With SevenNet-l3i5 (machine-learned potential), we obtain for HP3-SiS$_{2}$ (uniaxial strain ∥ [100]: -4.5%) a V/N of 22.6 Å³/atom. When unstrained SiS2 (I-42d) is measured, the volume is 21.34 Å³/atom (diffraction).
Calculations on cubic Cr$_{3}$Si in Fm$\bar{3}$m, no. 225 with GGA-PBEsol yield a V/N of 11.2 Å³/atom. As measured, Cr3Si (Pm-3n) has a volume of 11.81 Å³/atom (diffraction).
Calculations on monoclinic Hf$_{2}$ZrTiS$_{8}$ in P2/m, no. 10 (uniaxial strain ∥ [010]: +4.5%) with r2SCAN+rVV10 yield a theoretical direct gap E$_{g}$,dir of 0.785 eV.
Calculations on anti-CdCl2-type Cs$_{2}$O (biaxially strained by -1.2% in the (0001) plane) with PET-MAD-S 1.6 (machine-learned potential) (remark: doubtful: it relaxed to a cell whose proportions differ from the given one's by over 8%) yield a V/N of 32.7 Å³/atom. In the lab, unstrained Cs2O (R-3m) shows a volume of 33.10 Å³/atom (diffraction).
With r²SCAN, we obtain for In4GaAs2Bi3 in I-4m2 (remark: doubtful) a density of states within about 0.2 eV of the Fermi energy of 0.064 states/eV per atom.
With PET-OMat-S (machine-learned potential), we obtain for monoclinic In$_{2}$Ag$_{3}$Bi$_{2}$ in C2/m, no. 12 a VRH shear modulus G of 9.20 GPa, an E$_{VRH}$ of 26.02 GPa, a polycrystalline Poisson's ratio ν (Hill average) of 0.414, an aggregate compressional wave velocity V$_{P}$ of 2.599 km/s, a transverse acoustic velocity v$_{T}$ in polycrystalline form of 0.995 km/s and a Θ$_{D}$ (elastic) of 115.2 K.
With PBE+D3(BJ), we obtain for hexagonal WMoSe$_{4}$ in P$\bar{6}$m2, no. 187 (biaxially strained by +0.5% in the (0001) plane) a lattice parameter a of 3.296 Å, a c of 12.73 Å, a density of 8.258 g/cm^3, a nearest-neighbor distance averaged over all atoms of 2.535 Å, a d$_{min}$(Mo–first shell) of 2.531 Å and a maximum first-shell bond length around molybdenum of 2.531 Å.
Calculations on monoclinic SbGa$_{2}$BN$_{4}$ in Cm, no. 8 (at 5 GPa) with GGA-PBE yield a density of states within about 0.2 eV of the Fermi energy of 0.094 states/eV per atom.
Calculations on rhombohedral Ga$_{5}$PAs$_{4}$ in R3m, no. 160 with r²SCAN yield a m$_{e}$* of 0.08 m0.
Calculations on trigonal AuCuSb$_{2}$ in P$\bar{3}$m1, no. 164 with GGA-PBEsol yield an E$_{form}$ of -0.04 eV/atom.
With AIREBO (force field), we obtain for cubic C in Fd$\bar{3}$m, no. 227 (biaxially strained by +1% in the (001) plane) a V/N of 5.7 Å³/atom. In experiments on unstrained C (Fd-3m), the volume is 5.67 Å³/atom (323 K, diffraction).
With GGA-PBE, we obtain for tetragonal HfCoNiSi$_{2}$ in I$\bar{4}$m2, no. 119 ((100)-plane biaxial strain: +1.5%, cell clamped out of plane) a net magnetization of 0.17 μB per atom.
With GGA-PBEsol, we obtain for orthorhombic Fe$_{2}$SeTe in Pmmn, no. 59 (uniaxial strain ∥ [001]: -0.8%) a net magnetization of 0.78 μB per atom.
Calculations on tetragonal PdHgPb$_{4}$ in I422, no. 97 with PET-OMat-S (machine-learned potential) yield an E$_{form}$ of -0.08 eV/atom.
Calculations on Sm3Cr5GeO14 in P3 with PBE+U yield an E$_{form}$ of -2.68 eV/atom.
With GGA-PBEsol, we obtain for monoclinic CoPt$_{3}$Ni$_{2}$ in C2/m, no. 12 (biaxially strained by +0.75% in the (001) plane) a maximum first-shell bond length around platinum of 2.694 Å and an ε$_{⊥}$ (normal to the (001) plane) of -0.689 %.